With LDA, we obtain for In2GaSb3 (I-4m2) (remark: doubtful) a shear modulus (Hill average) of 23.69 GPa, a Young's modulus (Hill average) of 61.21 GPa, an elastic constant C11 of 83.12 GPa, an elastic constant C12 of 25.52 GPa, an elastic constant C13 of 37.93 GPa and an elastic constant C33 of 71.99 GPa.
Calculations on ZnTe (#180) with PET-MAD-S 1.6+D3(BJ) (machine-learned potential) yield a shear modulus (Hill average) of 31.32 GPa, a Young's modulus (Hill average) of 79.15 GPa, a Poisson's ratio (Hill average) of 0.264, a longitudinal speed of sound in a polycrystal of 3.934 km/s, a transverse speed of sound in a polycrystal of 2.229 km/s and an elastic Debye temperature of 251.0 K. As measured, ZnTe (F-43m) has a shear modulus of 23.5 GPa, a Young's modulus of 60 GPa (polycrystal, 298 K), a Poisson's ratio of 0.31, a longitudinal speed of sound of 3.8 km/s (298 K) and a Debye temperature of 225 K (from low-temperature elastic constants, on a single crystal).
With SevenNet-0 (machine-learned potential), we obtain for BaCaF4 (#166) a shear modulus (Hill average) of 20.63 GPa, a Young's modulus (Hill average) of 55.71 GPa, an elastic constant C11 of 80.30 GPa, an elastic constant C12 of 56.37 GPa, an elastic constant C13 of 45.40 GPa and an elastic constant C33 of 102.3 GPa.
Calculations on YPbPS (#123) with MACE-MPA-0 (machine-learned potential) yield a shear modulus (Hill average) of 34.38 GPa, a Young's modulus (Hill average) of 88.24 GPa, an elastic constant C11 of 111.5 GPa, an elastic constant C12 of 69.75 GPa, an elastic constant C13 of 25.70 GPa and an elastic constant C33 of 146.0 GPa.
With CHGNet 0.3.0 (machine-learned potential), we obtain for Sr3HfNb2O9 (#123) a shear modulus (Hill average) of 52.89 GPa, a Young's modulus (Hill average) of 141.7 GPa, an elastic constant C11 of 275.2 GPa, an elastic constant C12 of 89.32 GPa, an elastic constant C13 of 83.87 GPa and an elastic constant C33 of 259.6 GPa.
Calculations on MnCo3Ni (#160) with MEAM (force field) yield a shear modulus (Hill average) of 75.87 GPa, a Young's modulus (Hill average) of 200.5 GPa, an elastic constant C11 of 305.0 GPa, an elastic constant C12 of 135.9 GPa, an elastic constant C13 of 123.2 GPa and an elastic constant C33 of 308.1 GPa.
Calculations on cubic GeTe (#225) with r2SCAN yield a shear modulus (Hill average) of 46.39 GPa, a Young's modulus (Hill average) of 107.9 GPa, an elastic constant C11 of 162.0 GPa, an elastic constant C12 of -1.08 GPa and an elastic constant C44 of 31.20 GPa. Experiment gives GeTe (R3m) a shear modulus of 20 GPa (resonant ultrasound spectroscopy at room temperature). Experiment gives GeTe (rhombohedral, R3m) a Young's modulus of 58.5 GPa (ceramic, 300 K, derived from ultrasonic sound velocities).
Calculations on body-centered tetragonal ZnO with PET-MAD-S 1.6+D3(BJ) (machine-learned potential) yield a shear modulus (Hill average) of 32.97 GPa, a Young's modulus (Hill average) of 91.69 GPa, an energy relative to the zinc blende structure of 29.53 meV/atom, a Poisson's ratio (Hill average) of 0.391, a longitudinal speed of sound in a polycrystal of 5.754 km/s and a transverse speed of sound in a polycrystal of 2.438 km/s. Experiment gives ZnO (P63mc) a shear modulus of 44.2 GPa, a Young's modulus of 123.5 GPa (bulk reference value, conventional grain size), a Poisson's ratio of 0.345 (isotropic average of measured elastic constants), a longitudinal speed of sound of 6.4 km/s (300 K) and a transverse speed of sound of 2.945 km/s (300 K).
With MACE-MPA-0 (machine-learned potential), we obtain for W2Mo2Ge3Si5 (#38) a shear modulus (Hill average) of 164.9 GPa, a Young's modulus (Hill average) of 397.6 GPa, a Poisson's ratio (Hill average) of 0.205, a longitudinal speed of sound in a polycrystal of 7.056 km/s, a transverse speed of sound in a polycrystal of 4.296 km/s and an elastic Debye temperature of 583.3 K.
Calculations on β-InSe with PET-OMat-S+D3(BJ) (machine-learned potential) yield a shear modulus (Hill average) of 14.27 GPa, a Young's modulus (Hill average) of 36.55 GPa, an elastic constant C11 of 61.26 GPa, an elastic constant C12 of 22.18 GPa, an elastic constant C13 of 13.06 GPa and an elastic constant C33 of 39.61 GPa.
Calculations on CsCl-type RhAl with SevenNet-0 (machine-learned potential) yield a shear modulus (Hill average) of 52.96 GPa, a Young's modulus (Hill average) of 146.4 GPa, an elastic constant C11 of 257.3 GPa, an elastic constant C12 of 181.1 GPa, an elastic constant C44 of 66.04 GPa and a Poisson's ratio (Hill average) of 0.382.
Calculations on Pt3RuGe2Si2 (#6) with MACE-MPA-0 (machine-learned potential) yield a shear modulus (Hill average) of 65.77 GPa and a Young's modulus (Hill average) of 175.7 GPa.